Simulation summary

Formula; Symmetry; System; Functional; Remark; Result; observed
orthorhombic W2IrCu; Cmmm; -; DFT (r2SCAN); -; bulk resistivity at room temperature 16.5 uOhm cm; -
hexagonal InSn; P6_3/mmc; -; DFT-PBEsol; -; softest optical mode frequency at q = 0 (negative if unstable) 76.00 1/cm; -
orthorhombic VAl; Cmmm; -; PET-OMAD-S (machine-learned potential); "doubtful: it relaxed to a cell whose proportions differ from the given one's by over 8%; without LO-TO splitting"; ω_max(Γ) 342 1/cm; -
orthorhombic Al4NAs3; Amm2; +1% biaxial strain in the (010) plane; AM05; doubtful: the average over energy may be far from the value at the Fermi level itself, and can even change the other way; DOS within ~0.2 eV of E_F 0.114 states/eV per atom; -
cinnabar-type CdTe; -; -; DFT (r2SCAN); without LO-TO splitting; ω_max(Γ) 160 1/cm; CdTe (F-43m): highest zone-centre phonon = 141 cm⁻¹ (Raman scattering)
tetragonal Zr2PdSb3; P-4m2; -; r2SCAN+SOC; -; ΔE_f -0.67 eV/atom; -
MgGa2Te3Se; P1; -; rev-vdW-DF2; doubtful; m_e* 0.16 m0; -
hexagonal MnCo; P-6m2; -; PET-OMAD-S (machine-learned potential); -; "G_VRH 136.6 GPa; E_VRH 354.4 GPa; stiffness matrix element C11 470.0 GPa; stiffness matrix element C12 233.6 GPa; stiffness matrix element C13 168.8 GPa; stiffness matrix element C33 546.4 GPa"; -
MgSn5Te6; C2/m; -; DFT-PBEsol; -; ΔE_f -0.37 eV/atom; -
cubic Sc6Ga2N; Fm-3m; +1% biaxial strain in the (001) plane, other dimensions held; DFT-PBEsol; -; "phonon contribution to the basal-plane electrical resistivity at 300 K 54.16 uOhm cm; c-axis ρ_e-ph at 300 K 54.30 uOhm cm; EPC constant λ 0.292; electronic mean free path at T = 300 K 4.497 nm"; -
trigonal CaSn2; P-3m1; +4.5% uniaxial strain along [11-20], other dimensions held; DFT (LDA); doubtful; strain energy 12.62 meV per atom; -
tetragonal Mn2PdGe; P4/mmm; -; DFT (r2SCAN); -; ΔE_f -0.30 eV/atom; -
Ag2ZnTiS4; I-4; -; ωB97X; -; computed band gap 6.80 eV; -
tetragonal TiIrRhAl; I-4m2; -; hybrid DFT (HSE06); -; softest optical mode frequency at q = 0 (negative if unstable) 143.7 1/cm; -
cubic TiPtCu4; F-43m; -; EAM (force field); -; "G_VRH 66.56 GPa; E_VRH 176.1 GPa; stiffness matrix element C11 238.7 GPa; stiffness matrix element C12 129.4 GPa; stiffness matrix element C44 75.95 GPa; Poisson's ratio (Hill) 0.323"; -
tetragonal Pd3Ge; I4/mcm; -; DFT-PBEsol; -; ΔE_f -0.48 eV/atom; -